DFT results

r2SCAN meta-GGA run on Mg2VO4 [Fd-3m], spins ferromagnetic finished: cell length a = 8.322 angstrom, density = 3.770 g/cm3, avg. NN distance r_NN = 1.891 angstrom [experiment: Mg2VO4 (spinel, Fd-3m): density 3.66 g/cm³ (X-ray density); Mg2VO4 (inverse spinel, Fd-3m): a = 8.39 Å]
DFT (PBEsol) run on LaO4PbSc [I4mm, #107], +1.5% uniaxial strain along [001] finished: cell length a = 3.890 angstrom, unit-cell parameter c = 13.49 angstrom, density = 7.402 g/cm3, avg. NN distance r_NN = 2.131 angstrom, d_min(Pb–first shell) = 2.148 angstrom, maximum distance from Pb to its first-shell neighbors = 2.148 angstrom
DFT (PBE) run on Sr4Fe5P5 [Cmcm] finished: cell length a = 3.903 angstrom, unit-cell edge length b = 33.05 angstrom, unit-cell parameter c = 8.484 angstrom
DFT (PBEsol) run on CdZn3O4 [P3m1], +1.5% uniaxial strain along [0001] finished: cell length a = 3.272 angstrom, unit-cell parameter c = 11.03 angstrom, density = 6.046 g/cm3, avg. NN distance r_NN = 1.987 angstrom, d_min(O–first shell) = 1.944 angstrom, maximum distance from O to its first-shell neighbors = 2.201 angstrom
DFT (PBE) run on BiHf2Pb2Sr2 [Cc, #9] finished: cell length a = 10.49 angstrom, unit-cell edge length b = 14.47 angstrom, unit-cell parameter c = 6.440 angstrom, density = 8.910 g/cm3, avg. NN distance r_NN = 3.057 angstrom, conventional unit-cell parameter β = 118.2 °
PBE+U run on F9NiRbZn3 [P-6c2, #188] finished: cell length a = 7.299 angstrom, unit-cell parameter c = 11.20 angstrom
DFT (PBEsol) run on titanium orthosilicate (TiSiO4) [F-43m, #216], at 6 GPa finished: cell length a = 7.785 angstrom, density = 1.970 g/cm3, avg. NN distance r_NN = 1.630 angstrom, d_min(Ti–first shell) = 1.768 angstrom, maximum distance from Ti to its first-shell neighbors = 1.768 angstrom, ΔV/V_0 = -4.593 %
PBE+U run on Bi3Ho3O14V2 [R-3m, #166] finished: cell length a = 7.361 angstrom, unit-cell parameter c = 18.99 angstrom
rev-vdW-DF2 run on CdS2Sn [P4mm, #99], at 1 GPa finished: cell length a = 4.998 angstrom, unit-cell parameter c = 3.738 angstrom, density = 5.250 g/cm3, avg. NN distance r_NN = 2.642 angstrom, d_min(Cd–first shell) = 2.587 angstrom, maximum distance from Cd to its first-shell neighbors = 2.587 angstrom
DFT (PBEsol) run on NiTi2 [Fd-3m, #227], at 6 GPa (remark: doubtful: the cell may not be fully relaxed) finished: cell length a = 11.01 angstrom, density = 6.148 g/cm3, avg. NN distance r_NN = 2.476 angstrom, d_min(Ni–first shell) = 2.415 angstrom, maximum distance from Ni to its first-shell neighbors = 2.830 angstrom, ΔV/V_0 = -3.533 % [experiment: NiTi2 (Fd-3m) at ambient pressure: a = 11.301 Å]
DFT (PBEsol) run on 2H-gallium(III) antimonide, -0.5% biaxial strain in the (0001) plane finished: cell length a = 4.286 angstrom, unit-cell parameter c = 7.111 angstrom, density = 5.622 g/cm3, avg. NN distance r_NN = 2.634 angstrom, d_min(Ga–first shell) = 2.634 angstrom, maximum distance from Ga to its first-shell neighbors = 2.653 angstrom [experiment: unstrained GaSb (F-43m): density 5.6137 g/cm³ (single crystal, 298 K)]
DFT (PBEsol) run on AgAuPd6Sn4 [C2/m, #12], -2% biaxial strain in the (001) plane finished: cell length a = 13.51 angstrom, unit-cell edge length b = 4.459 angstrom, unit-cell parameter c = 8.008 angstrom, density = 11.69 g/cm3, avg. NN distance r_NN = 2.704 angstrom, d_min(Ag–first shell) = 2.812 angstrom
DFT (PBE) run on HfN5Nb4 [I4/mmm, #139], +1.5% uniaxial strain along [001] finished: cell length a = 3.116 angstrom, unit-cell parameter c = 22.95 angstrom, density = 9.240 g/cm3, avg. NN distance r_NN = 2.214 angstrom, d_min(Nb–first shell) = 2.220 angstrom, maximum distance from Nb to its first-shell neighbors = 2.474 angstrom
DFT (PBEsol) run on WCr2B3 [Amm2] finished: cell length a = 8.873 angstrom, unit-cell edge length b = 3.008 angstrom, unit-cell parameter c = 8.031 angstrom, density = 9.926 g/cm3, avg. NN distance r_NN = 1.987 angstrom, d_min(B–first shell) = 1.747 angstrom
PBE+D3(BJ) run on ordered ZrS0.5Se0.5Te [P3m1, #156], +1% uniaxial strain along [1-100] finished: cell length a = 3.761 angstrom, unit-cell parameter c = 12.94 angstrom, density = 5.787 g/cm3, avg. NN distance r_NN = 2.721 angstrom, d_min(S–first shell) = 2.553 angstrom, maximum distance from S to its first-shell neighbors = 2.557 angstrom
DFT (PBEsol) run on ordered SrTi0.5Zr0.5O3 [P4/mmm, #123] finished: cell length a = 4.032 angstrom, unit-cell parameter c = 7.997 angstrom, density = 5.241 g/cm3, avg. NN distance r_NN = 2.132 angstrom
DFT (PBE) run on MoO6Te [Pmm2, #25] finished: cell length a = 3.808 angstrom, unit-cell edge length b = 7.605 angstrom, unit-cell parameter c = 3.888 angstrom, density = 4.713 g/cm3, avg. NN distance r_NN = 1.865 angstrom, d_min(Te–first shell) = 1.904 angstrom
DFT (PBE) run on ordered Nb0.5Ta0.5Al3 [C2/m, #12], +1% biaxial strain in the (001) plane finished: cell length a = 9.522 angstrom, unit-cell edge length b = 3.895 angstrom, unit-cell parameter c = 7.688 angstrom, density = 5.574 g/cm3, avg. NN distance r_NN = 2.734 angstrom, d_min(Al–first shell) = 2.732 angstrom
DFT (PBE) run on Cu2La [P6/mmm, #191], at 2 GPa finished: cell length a = 4.322 angstrom, unit-cell parameter c = 3.777 angstrom, density = 7.227 g/cm3, avg. NN distance r_NN = 2.707 angstrom, d_min(La–first shell) = 3.130 angstrom, maximum distance from La to its first-shell neighbors = 3.130 angstrom [experiment: Cu2La (P6/mmm) at ambient pressure: a = 4.346, c = 3.807 Å (diffraction)]
DFT (PBEsol) run on ordered Hf0.75Zr0.25O2 [Pmm2, #25], +1.6% biaxial strain in the (100) plane finished: cell length a = 3.517 angstrom, unit-cell edge length b = 7.235 angstrom, unit-cell parameter c = 5.224 angstrom, density = 9.428 g/cm3, avg. NN distance r_NN = 2.054 angstrom, d_min(O–first shell) = 2.043 angstrom
DFT (PBEsol) run on AlGaNP [Pmc2_1, #26], +0.75% biaxial strain in the (001) plane finished: cell length a = 3.532 angstrom, unit-cell edge length b = 6.083 angstrom, unit-cell parameter c = 5.665 angstrom, density = 3.866 g/cm3, avg. NN distance r_NN = 2.048 angstrom, d_min(Al–first shell) = 1.903 angstrom
PBE+U run on RbMnF5 [Pmc21] finished: cell length a = 5.435 angstrom, unit-cell edge length b = 7.861 angstrom, unit-cell parameter c = 10.91 angstrom
DFT (PBEsol) run on SSeSn, nanosheet finished: cell length a = 3.722 angstrom, unit-cell edge length b = 6.434 angstrom, avg. NN distance r_NN = 2.612 angstrom, height difference Δz between the highest and lowest atoms = 3.218 angstrom
DFT (PBEsol) run on FePd [R-3m], at 3 GPa finished: cell length a = 2.662 angstrom, unit-cell parameter c = 12.84 angstrom, density = 10.26 g/cm3, avg. NN distance r_NN = 2.634 angstrom, mean Fe-site bond distance (CN = 12) = 2.648 angstrom
DFT (PBE) run on Al5Co4Ni [P4/m, #83], -3.6% biaxial strain in the (001) plane finished: cell length a = 6.187 angstrom, unit-cell parameter c = 3.030 angstrom, density = 6.146 g/cm3, avg. NN distance r_NN = 2.467 angstrom, d_min(Al–first shell) = 2.462 angstrom, maximum distance from Al to its first-shell neighbors = 3.030 angstrom
DFT (PBEsol) run on gallium monophosphide (GaP) [R-3m, #166], -1.5% biaxial strain in the (0001) plane finished: cell length a = 3.770 angstrom, unit-cell parameter c = 19.16 angstrom, density = 4.253 g/cm3, avg. NN distance r_NN = 2.272 angstrom, d_min(Ga–first shell) = 2.345 angstrom, maximum distance from Ga to its first-shell neighbors = 2.444 angstrom [experiment: unstrained GaP (cubic -43m, F-43m): density 4130 kg/m³]
DFT (PBE) run on titanium monoaluminide (TiAl) [P-6m2, #187] finished: cell length a = 2.880 angstrom, unit-cell parameter c = 4.643 angstrom, density = 3.728 g/cm3, avg. NN distance r_NN = 2.855 angstrom [experiment: TiAl (P4/mmm): density 3.91 g/cm³]
DFT (PBEsol) run on Al2As7B3Ga2 [I-4m2, #119] finished: cell length a = 3.699 angstrom, unit-cell parameter c = 38.05 angstrom, density = 4.787 g/cm3, avg. NN distance r_NN = 2.249 angstrom, d_min(Al–first shell) = 2.396 angstrom, maximum distance from Al to its first-shell neighbors = 2.415 angstrom
PBE+U run on Ag5CrF8 [R-3m] finished: cell length a = 6.711 angstrom, unit-cell parameter c = 18.60 angstrom
DFT (PBE) run on CN2Ti3 [Immm, #71], -2.4% biaxial strain in the (001) plane finished: cell length a = 2.950 angstrom, unit-cell edge length b = 4.167 angstrom, unit-cell parameter c = 9.217 angstrom, density = 5.382 g/cm3, avg. NN distance r_NN = 2.084 angstrom, d_min(Ti–first shell) = 2.083 angstrom
DFT (PBE) run on ordered In0.75Al0.25Sb0.25P0.75 [Pmm2, #25] finished: cell length a = 4.268 angstrom, unit-cell edge length b = 8.458 angstrom, unit-cell parameter c = 6.022 angstrom, density = 4.477 g/cm3, avg. NN distance r_NN = 2.519 angstrom
DFT (PBEsol) run on ordered NaTa0.5Nb0.5O3 [R3, #146], +2% biaxial strain in the (0001) plane finished: cell length a = 5.602 angstrom, unit-cell parameter c = 13.48 angstrom, density = 5.652 g/cm3, avg. NN distance r_NN = 2.046 angstrom, d_min(Ta–first shell) = 1.932 angstrom, ε_zz (z normal to the (0001) plane) = -1.242 %